Simulation summary

Crystal  Space group  System  Functional  Calculated smallest direct gap [eV]  experiment
3C-SiC(110) slab  -  4.6 Å film, hydrogen-capped  HSE06@PBE  3.861  bulk SiC (cubic, F-43m): smallest direct gap = 6.0 eV (300 K)
Bi3 Sb1 Se3 Te3  Pm  2D slab, 1 layer  PBE0@PBE  2.400  -
β-HgS(110) slab  -  12.5 Å film  vdW-DF-cx  0.449  HgS (F-43m): optical gap = 0.54 eV (film, absorption edge from transmission and reflection)
SnGeO4  -  (001) film, about 8 Å thick ({101} on the underlying tetragonal axes), with Se for the outermost O  HSE06 hybrid DFT  1.044  -
Janus SnSSe  P3m1  sheet, 2 layers  r2SCAN meta-GGA  1.492  -
baddeleyite-type TiO2  P21/c  (010) surface, 9.7 Å film  DFT (PBEsol)  1.975  bulk TiO2 (anatase, I41/amd): smallest direct gap = 3.5 eV
zinc blende AlN  -  -  r2SCAN meta-GGA  4.831  AlN (F-43m): smallest direct gap = 5.93 eV (film, spectroscopic ellipsometry)
Ge1 Hf1 O4  P6$_{3}$mc  -  SCAN  5.097  -
Sb1 Sc1 Se2 Te1  R3m  2D slab, 1 layer  PBE+D3(BJ)  1.352  -
low cristobalite (SiO$_{2}$)  -  -  HSE06 hybrid DFT  7.312  SiO2 (P42/mnm): optical gap = 8.75 eV (single crystal, 290 K, optical absorption threshold)
Al1 B1 N2(11-20) slab  P3m1  4.3 Å film  HSE06@PBE  3.214  -
wurtzite CdSe  P63mc  (10-10) surface, 14.9 Å film  HSE06@PBE  1.813  bulk CdSe (P63mc): band gap = 1.7 eV (bulk)
sapphire (Al$_{2}$O$_{3}$)  -  (0001) slab, 8.7 Å film  HSE06@PBE  6.577  bulk Al2O3 (sapphire, R-3c): band gap = 8.86 eV (perpendicular orientation)
Sb2S3  R-3m  sheet, 3 layers  HSEsol  0.669  bulk Sb2S3 (Pnma): smallest direct gap = 1.72 eV (single crystal, direct, optical absorption)
ordered Ga$_{0.5}$Al$_{0.5}$As  P3m1  -  DFT (PBEsol)  0.707  -
α-LiGaO$_{2}$  R-3m  -  HSE06@PBE  6.373  LiGaO2 (orthorhombic, Pna21): band gap = 5.6 eV
ordered WS$_{1.5}$Te$_{0.5}$  Pmn2$_{1}$  -  PBE0@PBE  2.302  -
ordered Hf$_{0.5}$Zr$_{0.5}$O$_{2}$(001) slab  P2$_{1}$  10.4 Å film  HSE06@PBE  4.519  -
cubic Ag2O  Pn-3m  (111) surface, 5.4 Å film  HSEsol  1.654  bulk Ag2O (Pn-3m): band gap = 1.35 eV (approximate)
Ge1 S1 Se1  P3m1  2D slab, 1 layer  HSE06 hybrid DFT  1.435  -
tetragonal AgGaS$_{2}$(110) slab  -  8.0 Å film  DFT (PBE)  1.759  bulk AgGaS2 (chalcopyrite, I-42d): band gap = 2.6 eV (direct, approximate)
Mo2 S1 Se2 Te1  P2$_{1}$/m  2D slab, 2 layers  PBE+D3(BJ)  1.313  -
Be3 Cd1 S3 Se1(11-20) slab  R3m  7.2 Å film  r2SCAN meta-GGA  2.702  -
ordered SnS$_{1.5}$Se$_{0.5}$  Pm  -  HSE06@PBE  1.463  -
hexagonal diamond Si  P63/mmc  (10-10) surface, 9.9 Å film, hydrogen-capped  DFT (PBEsol)  0.698  bulk Si (Fd-3m): smallest direct gap = 3.37 eV (298 K)
Mg1 N2 Si1(11-20) slab  R3m  9.3 Å film  DFT (PBE)  1.538  Mg1 N2 Si1 (Pna21): smallest direct gap = 6.35 eV (film, optical transmittance)
cubic CsO$_{4}$Cl(001) slab  -  16.2 Å film  PBE0@PBE  8.094  -
Bi1 Ge1 Sb1 Te4  R3m  -  MS2  0.573  Bi1 Ge1 Sb1 Te4 (trigonal, R-3m): band gap = 0.2 eV
Br1 P1 Sb1 Tl1(11-20) slab  R3m  6.0 Å film  DFT-LDA  1.013  -
Mg1 S1 Se1 Sn1  R3m  -  HSEsol  0.978  -
As2 Se3  C2/m  2D slab, 1 layer  RPBE+D3  0.957  bulk As2 Se3 (phase not stated): smallest direct gap = 2.2 eV (single crystal, optical absorption and photoconduction)
zabuyelite (Li$_{2}$CO$_{3}$)  C2/c  (001) slab, 8.4 Å film  PBE0@PBE  7.602  bulk Li2CO3 (C2/c): optical gap = 7.5 eV (roughly, between 7.1 and 7.6 eV by the onset's assumed shape, at 295 K, by reflection electron energy loss spectroscopy)